SiP in C2/m was studied in CAM-B3LYP (remark: doubtful: differences from other cells or methods may come from unequal k-meshes, smearings or other settings), where its calculated direct gap E_g,dir equals 4.729 eV. As measured, SiP (Cmc21) has a band gap of 1.71 eV.
Within HSE06, RbSc5Te4Se4 in Cm ((001) in-plane biaxial strain of +3.6%) is found to have a calculated direct gap E_g,dir of 1.691 eV.
Within HSE06+D3, tetrafluorosilane in C2/c is found to have a calculated direct gap E_g,dir of 10.30 eV.
Within PBEsol, RbZnInCl6 in P312 is found to have a calculated direct gap E_g,dir of 3.715 eV.
Within HSE06, Li2MgI4 in Cmmm is found to have a calculated direct gap E_g,dir of 4.545 eV.
TlScF6 in R-3 was studied in RS-DDH, where its calculated direct gap E_g,dir equals 8.207 eV.
Cd2Zn3Te5 in I-4m2 was studied in r2SCANh, where its calculated direct gap E_g,dir equals 1.942 eV. Measurements on Cd0.4Zn0.6Te (alloy, zinc blende, F-43m) find an optical gap of 1.7 eV (film, direct; thermally evaporated, annealed at 400 C in Ar, UV-VIS-NIR spectroscopy).
C6H8B2O4 in P-1 ((010) in-plane biaxial strain of -1.2%) was studied in GW (G₀W₀@r2SCAN), where its calculated direct gap E_g,dir equals 5.908 eV.
Within HSEsol, Sr2OSe in P4/nmm is found to have a calculated direct gap E_g,dir of 3.377 eV.
Within HSE06+D3(BJ), Hf3TiSe8 in R-3m is found to have a calculated direct gap E_g,dir of 0.700 eV.
Within HSE06+D3(BJ), C12H16NiO2Se8 in P-1 (remark: doubtful: it relaxed to a cell whose proportions differ from the given one's by over 8%) is found to have a calculated direct gap E_g,dir of 0.913 eV and a directionally averaged hole effective mass (harmonic mean) of 2.578 m_e.
Within AM05, Mg2ZrSiO6 in R3 is found to have a calculated direct gap E_g,dir of 4.710 eV.
Within B1WC, Cs2PbTe2 in Ibam (+2.4% biaxial strain in (001), no Poisson relaxation) is found to have a calculated direct gap E_g,dir of 2.296 eV.
sodalite-type Sr4Al6O12S was studied in r²SCAN, where its calculated direct gap E_g,dir equals 3.787 eV.
GeTeS4 in P2/m (in the SnTeS4 lattice) was studied in r2SCAN+D3(BJ), where its calculated direct gap E_g,dir equals 0.570 eV.
Within HSE06, Cs6O2ClBr in Cmmm is found to have a calculated direct gap E_g,dir of 1.831 eV.
MgHCl in P63/mmc ((11-20) in-plane biaxial strain of +2.25%) was studied in GW (G₀W₀@PBE), where its calculated direct gap E_g,dir equals 5.424 eV.
Mg6SeS2Te3 in P31m ((0001) in-plane biaxial strain of +1%) was studied in r2SCAN0, where its calculated direct gap E_g,dir equals 3.501 eV.
Within HSE06, magnesium telluride in P42/mnm (uniaxial strain ε = -0.5% along [100]) is found to have a calculated direct gap E_g,dir of 3.282 eV, a median energy of optical excitations of 6.050 eV, an E(ε) − E(0) of 0.018 meV atom⁻¹ and a uniaxial stress σ (positive in tension) of -0.038 GPa. In experiments on unstrained MgTe (zincblende, F-43m), the band gap is 3.4 eV (direct, low temperature).
SrCuSb in P63/mmc (in the CaCuSb lattice) was studied in HSE06, where its calculated direct gap E_g,dir equals 1.128 eV.
AgNCO in P21/m was studied in HSE06+D3, where its calculated direct gap E_g,dir equals 4.649 eV.
Li2Ba2PBi in P-6m2 was studied in PBEsol, where its calculated direct gap E_g,dir equals 0.647 eV.
Sn3SiO8 in I-42m was studied in HSE06, where its calculated direct gap E_g,dir equals 3.273 eV and its directionally averaged hole effective mass (harmonic mean) equals 1.066 m_e.
Within MGGAC, Ag2Te3 in Fdd2 (+1.8% shear, axes [001] and [100]) is found to have a calculated direct gap E_g,dir of 0.839 eV.